Computed values

Compound	Space group	Case	Method	Remark	Result	lab value
yttrium oxide	R-3c	-	PBE	-	volume 14.8 Å3/atom	Y2O3 (Ia-3): volume 14.81 Å³/atom (diffraction)
ordered AlP0.5As0.25Sb0.25	R3m	(11-20) surface, 4.0 Å film	revPBE+D3(BJ)	doubtful: it includes the strain energy of another functional's geometry	surface energy 0.86 J/m²	-
YScN2	-	(11-20) slab, about 8 Å thick, with Bi for the outermost Sc	PBEsol	-	electron affinity 1.93 eV	-
diamond (carbon)	-	(110) surface, 6.3 Å film, hydrogen-capped	PBEsol	-	ionization potential (IP) 3.33 eV	-
Ta2ScYO8	P1	-	PBE	doubtful: it includes the strain energy of another functional's geometry	alloy formation enthalpy from the P21 parent compounds YTaO4 and ScTaO4 7.293 meV atom⁻¹	-
Ta2AgLiO6	R3	neutral missing O atom (V_O) (4-fold site), 40-atom cell, from the pure elements	MACE-MPA-0+D3(BJ) (machine-learned potential)	-	formation energy E_f 5.13 eV	-
ordered Al0.25Ga0.75P0.75As0.25	Amm2	-	PBE	-	volume 21.8 Å3/atom	-
Al5Mg	-	(010) slab, about 7 Å thick ({110} on the underlying cubic axes), with Zn for the outermost Al	LDA	-	workfunction 4.13 eV	-
Sn2SSe	R-3m	(11-20) surface, 8.3 Å film	PBEsol	-	ionization potential (IP) 4.56 eV	-
ordered CsBr0.5I0.5	P4/mmm	(110) surface, 9.3 Å film	PBE+SOC	-	ionization potential (IP) 4.83 eV	-
strontium titanate	P4/mmm	N atom occupying an O lattice site (N_O) (site 2 of 2), under +1% of biaxial strain in the (001) plane, 16.7% N	PBEsol	-	net spin magnetisation per cell 0.977 μB; max. atomic spin moment m_s 0.511 μB	-
silver	R-3m	(0001) surface, 4.9 Å film	SCC-DFTB (tight binding)	-	N(E) within ~0.2 eV of E_F 0.340 states/eV per atom	-
fcc lanthanum	Fm-3m	substitutional Cd (Cd_La), 1 in 27	WC	doubtful: it includes the strain energy of another functional's geometry	substitutional energy -0.54 eV	-
CuScS2	P3m1	(11-20) surface, 7.4 Å film	MACE-MPA-0 (machine-learned potential)	-	surface energy 0.58 J/m²	-
TiYSi	P4/nmm	-	revPBE	-	N(E) within ~0.4 eV of E_F 1.058 states/eV per atom	-
ZnMg2O3	P-3m1	N atom occupying an O lattice site (N_O) (next to 3 Mg and 3 Zn), 1 in 12	PBEsol+D3(BJ)	-	net spin magnetisation per cell 1 μB; max. atomic spin moment m_s 0.382 μB	-
Fe2BaS3	Cmcm	-	MACE-MPA-0 (machine-learned potential)	-	formation energy -0.98 eV/atom	-
beta-tungsten diphosphide	-	(010) surface, 5.6 Å film	revPBE	-	calculated bandgap 0.00 eV	bulk WP2 (Cmc21): band gap 0 eV (a metal, no gap)
Pb4GeSeTe4	R3m	-	PET-OMat-S (machine-learned potential)	without LO-TO splitting	top zone-centre optical mode 147 cm⁻¹	-
luzonite Al0.25Ga0.75As	P-43m	-	r2SCAN	-	mass per unit volume 4.885 g/cm^3; average nearest-neighbour interatomic distance 2.453 angstrom; cell length a 5.669 angstrom; mean nearest-neighbour (NN) distance of gallium for a coordination number of 4 2.456 angstrom; mean nearest-neighbour (NN) distance of aluminum for a coordination number of 4 2.451 angstrom	-
Al3As2Sb	P3m1	neutral As vacancy (site 1 of 4), 36-atom cell, from the pure elements	LDA	doubtful: it includes the strain energy of another functional's geometry	formation energy E_f 4.39 eV	-
Sn2CuAu	Pnnm	(001) surface, 8.6 Å film	PBEsol	-	average nearest-neighbour interatomic distance 2.661 angstrom; separation of the film's two opposite outermost atomic planes 6.531 angstrom; minimum distance between any two atoms 2.612 angstrom	-
Pb8Se3STe4	I4/mmm	-	PBEsol	-	formation energy -0.41 eV/atom	-
wurtzite magnesium sulfide	-	(10-10) surface, 3.5 Å film	HSE06@PBE	-	calculated bandgap 4.65 eV	-
InBP2	R3m	(11-20) surface, 9.1 Å film	r²SCAN+SOC	doubtful: it includes the strain energy of another functional's geometry	surface energy 0.15 J/m²	-
Sn2Si2Ge3C	Cm	(010) surface, 3.9 Å film	PET-MAD-S 1.6 (machine-learned potential)	-	surface energy 0.57 J/m²	-
TaNb2CN2	Imm2	(010) surface, 6.6 Å film	PBE	-	N(E) within ~0.2 eV of E_F 0.563 states/eV per atom	-
RhPb2	I4/mcm	(101) surface, 6.6 Å film	PBEsol	-	N(E) within ~0.2 eV of E_F 0.554 states/eV per atom	-
TiW3Al2C2	P3m1	-	PET-OMat-S (machine-learned potential)	-	volume 13.5 Å3/atom	-
CaSrN	P2/m	(110) surface, 6.3 Å film	AM05	-	workfunction 0.83 eV	-
MgZnO2	R-3m	(11-20) surface, 7.5 Å film	PBE0@PBE	-	calculated bandgap 3.34 eV	Mg0.5Zn0.5O (alloy): band gap 4.5 eV (film, metastable solid solution)
ordered Hf0.5Ti0.5O2	P21212	(010) surface, 10.1 Å film	rVV10	-	ionization potential (IP) 6.87 eV	-